DFT results

Formula & Symmetry & Case & Functional & Remark & Result & observed \\
\hline
cubic LiTl2FeF6 & Fm-3m & - & r2SCAN+rVV10 & - & max. atomic spin moment ms 4.168 μB & - \\
Np2NSb & R-3m & (11-20) surface, 6.7 Å film & PBEsol & doubtful: the result may have an error that comes from the set-up or the analysis & max. atomic spin moment ms 2.991 μB & - \\
monoclinic SrCuNiF6 (100) surface & C2 & t_film = 5.4 Å & r2SCAN+rVV10 & - & max. atomic spin moment ms 1.709 μB & - \\
HoH2O2Cl & P21/m & (010) surface, 3.6 Å film & PBEsol+SOC & - & max. atomic spin moment ms 3.724 μB & - \\
cubic Cs2RbCrF6 & Fm-3m & - & PBEsol & - & max. atomic spin moment ms 2.499 μB; νH 0.322; polycrystalline longitudinal sound velocity 3.562 km/s; shear sound speed (polycrystalline) 1.827 km/s; Debye temperature from elastic constants 228.6 K & - \\
monoclinic CaH4SeO6 & C2/c & neutral Vac_{H} center (site 1 of 2), 24-atom host supercell & HSE06 & doubtful: two programs disagree under PBEsol & max. atomic spin moment ms 0.762 μB & - \\
H6Cu3ZnO6Cl2 & P-3m1 & - & BEEF-vdW & - & max. atomic spin moment ms 0.621 μB & - \\
orthorhombic RaBiO2I & Cmcm & Te_{I} center, 1 in every 8 substituted & HSE06 & doubtful: two programs disagree under PBEsol & max. atomic spin moment ms 0.733 μB & - \\
monoclinic CaVAs2O8 & C2/m & - & r²SCAN & - & max. atomic spin moment ms 0.990 μB & - \\
orthorhombic CuGeO3 & Pmma & sheet, 2 layers & HSE12 & not the ground state & max. atomic spin moment ms 0.795 μB & - \\
orthorhombic sodium trifluorocuprate (NaCuF3) & Pnma & (001) facet, t_film = 8.1 Å & SOGGA & - & max. atomic spin moment ms 0.278 μB & - \\
β-RbCrCl3 & - & - & r2SCAN+rVV10 & not the ground state & max. atomic spin moment ms 3.588 μB & - \\
monoclinic AgMnBr3 (010) surface & C2/m & t_film = 12.2 Å & PBEsol & doubtful: the result may have an error that comes from the set-up or the analysis & max. atomic spin moment ms 4.460 μB & - \\
orthorhombic SrBi2S4 & Cmcm & As_{S} center (next to 4 Bi), 1 in every 16 substituted & r2SCAN+D3(BJ)-ATM & doubtful: differences from other cells or methods may come from unequal k-meshes, smearings or other settings & max. atomic spin moment ms 0.572 μB & - \\
rhombohedral Ba3As2O8 & R-3m & H_{O} center (2-fold site), 1 in every 16 substituted & HSE06 & doubtful: differences from other cells or methods may come from unequal k-meshes, smearings or other settings & max. atomic spin moment ms 0.188 μB & - \\
monoclinic indium orthovanadate & C2/m & Ir_{V} center (site 1 of 2), 1 in every 4 substituted & HISS & doubtful: the result may have an error that comes from the set-up or the analysis & max. atomic spin moment ms 0.873 μB & - \\
Zr3O2 & - & film with its surfaces parallel to the (10-11) planes, t ≈ 12 Å, outermost Zr atoms replaced with Ti & HSE06 & - & max. atomic spin moment ms 0.652 μB & - \\
hexagonal silver nickel oxide & P63/mmc & - & HSE06 & doubtful: the cell's symmetry or starting geometry may have kept it from a lower structure & max. atomic spin moment ms 1.210 μB & AgNiO2 (2H hexagonal, charge-ordered sqrt3 x sqrt3 cell, P6322): ordered moment = 1.522 μB (for Ni, 4 K, neutron powder diffraction) \\
Pt3AgCu8 & - & film with its surfaces parallel to the (001) planes, t_film ≈ 13 Å, surface ∥ parent {111}_cubic, outermost Cu → Ni & PBEsol & doubtful & max. atomic spin moment ms 0.276 μB & - \\
σ-Ni2P2O7 & P21/c & (010) surface, 4.9 Å film & PBEsol & not the ground state & max. atomic spin moment ms 1.562 μB & - \\
TiMnTe4 & P-3m1 & - & HSEsol & - & max. atomic spin moment ms 3.947 μB & - \\
Fr3IrF6 & Fm-3m & neutral F vacancy, 30-atom cell & RS-DDH & doubtful: differences from other cells or methods may come from unequal k-meshes, smearings or other settings & max. atomic spin moment ms 0.524 μB & - \\
tetragonal Cs2AuMnBr6 (100) surface & I4/mmm & t_film = 7.7 Å & r²SCAN & - & max. atomic spin moment ms 3.936 μB & - \\
α-nickel(II) molybdate & - & - & LDA & - & max. atomic spin moment ms 1.509 μB & ordered moment = 1.62 μB (for Ni, 1.5 K, neutron powder diffraction) \\
tetragonal PuSF & P4/nmm & - & r²SCAN & - & max. atomic spin moment ms 5.049 μB & - \\
rhombohedral Mg16C16GeN31 & R3m & - & AM05 & - & max. atomic spin moment ms 0.279 μB & - \\
MnPd2O6 & P-31m & sheet, 2 layers & LDA & - & max. atomic spin moment ms 2.625 μB & - \\
tetragonal NiAlS2 & I-42d & - & HSE06 & - & max. atomic spin moment ms 0.925 μB & - \\
tetragonal Cs2V5O13 & I4mm & - & PBEsol+U & - & max. atomic spin moment ms 0.901 μB & - \\
cubic TaMnFeSn (110) surface & F-43m & t_film = 12.9 Å & r2SCAN+rVV10 & - & max. atomic spin moment ms 3.743 μB & - \\
cubic TiMnRhGe (110) surface & F-43m & t_film = 12.6 Å & BEEF-vdW & - & max. atomic spin moment ms 2.866 μB & - \\
wurtz-stannite MgCu2SiS4 & - & Hf_{Cu} center, 1 in every 8 substituted & LDA & doubtful: differences from other cells or methods may come from unequal k-meshes, smearings or other settings & max. atomic spin moment ms 0.444 μB & - \\